Calculated properties

SrPbMo₂O₈ [I4̄, #82]
functional: HSE06
unit-cell parameter a: 5.449 Å
lattice constant c: 12.11 Å
ρ: 5.679 g/cm^3
mean nearest-neighbor separation: 1.906 Å
minimum distance from Pb to its nearest neighbors: 2.626 Å
first-shell Pb bond distance (max.): 2.657 Å

C₁₇H₂₂B₁₀ [P1̄, #2], under 1 GPa pressure
functional: rVV10
remark: doubtful
unit-cell parameter a: 6.568 Å
lattice constant c: 12.23 Å
volume strain εV: -5.987 %
lab value: C17H22B10 (P-1): a = 6.971, b = 11.76, c = 12.98 Å (single crystal, 293 K, single-crystal X-ray diffraction, on the paper's own axes)

Ti₃O [P3̄1c, #163]
functional: r²SCAN
unit-cell parameter a: 5.139 Å
lattice constant c: 9.487 Å
ρ: 4.885 g/cm^3
mean nearest-neighbor separation: 2.113 Å
lab value: a = 5.141, c = 9.533 Å (298 K)

Bi [Pnma, #62], under 4 GPa pressure
functional: PBEsol
unit-cell parameter a: 6.104 Å
lattice constant b: 4.482 Å
lattice constant c: 4.447 Å
ρ: 11.41 g/cm^3
mean nearest-neighbor separation: 3.193 Å
minimum distance from Bi to its nearest neighbors: 3.193 Å
lab value: Bi (trigonal, R-3m) at ambient pressure: density = 9.75 g/cm³ (298 K)